Calculated properties

Q: What does LDA give for MnP-type WP (space group Pnma) (-2% uniaxial strain along [100])?
A: The near-Fermi-level density of states (DOS, window half-width ≈ 0.2 eV) is 0.408 states/eV per atom.

Q: What does LDA give for VMnIrNi (space group Pmmm) (remark: doubtful)?
A: The near-Fermi-level density of states (DOS, window half-width ≈ 0.2 eV) is 0.920 states/eV per atom, the average band velocity magnitude at E$_F$ is 2.950 10⁵ m/s, the spin polarization around the Fermi energy is 2.56 % and the highest spin moment of any atom is 1.998 μ_B.

Task: estimate the vdW-DF3-opt2 result for HfNbO4 (space group I-4m2) (at p = 8 GPa).
Answer: near-Fermi-level density of states (DOS, window half-width ≈ 0.2 eV) 0.698 states/eV per atom

Q: What does PET-MAD-S 1.6 (machine-learned potential) give for Rh$_3$Ge$_2$ (space group P$\bar{3}$m1)?
A: The mean atomic volume is 15 Å³ per atom.

Q: What does MACE-MPA-0 (machine-learned potential) give for SrAgSn3 (space group I4mm) (remark: without LO-TO splitting)?
A: The highest optical phonon frequency at Γ is 159 cm-1.

Q: What does HSE12s give for VCrB$_2$ (space group Amm2) (P = 10 GPa)?
A: The calculated band-gap energy is 0.0 eV.

Task: estimate the HSE06 result for Sb$_2$CrO$_2$S$_3$ (space group I4/mmm).
Answer: calculated band-gap energy 0.0 eV

Task: estimate the GGA-PBEsol result for GaAl5P5As (space group Cm) (-1% biaxial strain in the (001) plane) (remark: without LO-TO splitting).
Answer: highest optical phonon frequency at Γ 445 cm-1

Q: What does optPBE-vdW give for TeO3 (space group Pnnm)?
A: The calculated band-gap energy is 0.7 eV.
As measured, TeO3 (VF3-type rhombohedral (phase I, beta-TeO3), R-3c) has a band gap of 3.25 eV (powder).

Q: What does rev-vdW-DF2 give for HfTeH2 (space group R3m)?
A: The min. optical phonon freq. at Γ (imag. as negative) is 120.2 cm-1.

Q: What does GGA-PBEsol give for VAu3 (space group Pm-3m)?
A: The θ$_D$^el is 161.5 K.

Q: What does PET-OMAD-S (machine-learned potential) give for Hf2ZrSe3Te3 (space group P31m) (remark: doubtful: it includes the strain energy of another functional's geometry)?
A: The formation energy from the elements is -1.1 eV/atom.

Task: estimate the HISS result for Ti$_2$MoC (space group C2/m) (remark: without LO-TO splitting).
Answer: highest optical phonon frequency at Γ 659 cm-1

Task: estimate the GGA-PBEsol result for Rh2AlSi2 (space group P-3m1).
Answer: min. optical phonon freq. at Γ (imag. as negative) 161.7 cm-1

Q: What does PET-MAD-S 1.6 (machine-learned potential) give for InAl3As2SbP (space group Pm)?
A: The bulk modulus B is 62 GPa.

Q: What does HSE06 give for TiTaV$_2$Ge$_2$ (space group P4mm)?
A: The formation energy from the elements is -0.6 eV/atom.

Q: What does WC give for NaICl$_2$ (space group C2/c) (-1% (001) biaxial strain)?
A: The calculated band-gap energy is 1.7 eV.

Q: What does PET-OMat-S (machine-learned potential) give for HfZr2Pt3Zn3 (space group Amm2)?
A: The mean atomic volume is 18 Å³ per atom.

Q: What does r²SCAN give for In$_3$AlAs$_4$ (space group R3m) (+1.6% strain applied along the [11$\bar{2}$0] axis)?
A: The c is 41.50 angstrom, the crystal density is 5.119 g/cm³, the mean nearest-neighbour distance is 2.569 angstrom, the minimum first-shell distance around In is 2.620 angstrom, the d$_{max}$ from In to its first coordination shell is 2.656 angstrom and the average lateral strain is -0.427 %.

Task: estimate the GGA-PBEsol result for CaS$_2$ (space group C2/c) (remark: doubtful).
Answer: total (electronic + ionic) dielectric constant 12

Task: estimate the GGA-PBEsol result for MgPb$_2$S$_3$ (space group P3m1) (remark: without LO-TO splitting).
Answer: highest optical phonon frequency at Γ 356 cm-1

Task: estimate the mBEEF result for CsSnSb (space group R3m).
Answer: hole effective mass (harmonic mean over directions) 0.306 mₑ

Q: What does r²SCAN give for Sc$_3$YAl$_8$ (space group P3m1)?
A: The electron-phonon resistivity at 300 K is 20 μΩ-cm.

Task: estimate the r²SCAN result for RhCu$_5$ (space group P2/m).
Answer: lattice parameter a 3.687 angstrom, lattice parameter b 3.612 angstrom, c 5.669 angstrom, crystal density 9.782 g/cm³, mean nearest-neighbour distance 2.520 angstrom and mean bond length at the Rh site for 12-fold coordination 2.577 angstrom